- SnGeSi2O8 (P1): DFT-PBE cell volume per atom 16.3 Å^3/atom
- Al1 Nb2 O8 Sc1 (C222): MACE-MPA-0 (machine-learned potential) cell volume per atom 12.9 Å^3/atom
- Hg1 Pb2 S4 Sn1 (P2/m): DFT-PBE cell volume per atom 25.3 Å^3/atom
- Ca1 Ni2 Si2 (I4/mmm): PET-OMat-S (machine-learned potential) cell volume per atom 15.3 Å^3/atom
- Al1 Cu3 In2 O6 (C2/m): DFT-PBE cell volume per atom 12.8 Å^3/atom
- Al1 Cu2 I1 N2 (I$\bar{4}$m2): PET-OMAD-S (machine-learned potential) cell volume per atom 13.0 Å^3/atom
- Cr1 N2 Ta1 (Cm): PET-OMat-S (machine-learned potential) (remark: not the ground state) cell volume per atom 11.4 Å^3/atom
- Cd3 Zn1 (Immm): MACE-MPA-0 (machine-learned potential) cell volume per atom 22.0 Å^3/atom
- B20 RhGe: DFT-r2SCAN cell volume per atom 14.8 Å^3/atom [observed: RhGe (Pnma): volume = 15.01 Å³/atom (diffraction)]
- rock-salt ScSb (Fm$\bar{3}$m): PET-OMat-S (machine-learned potential) cell volume per atom 25.6 Å^3/atom [observed: volume = 25.14 Å³/atom (diffraction)]
- Ga1 N1: PET-MAD-S 1.6 (machine-learned potential) cell volume per atom 11.4 Å^3/atom [observed: volume = 11.52 Å³/atom (diffraction)]
- Mo2 Se1 Te3 (Pmm2): rev-vdW-DF2 cell volume per atom 24.2 Å^3/atom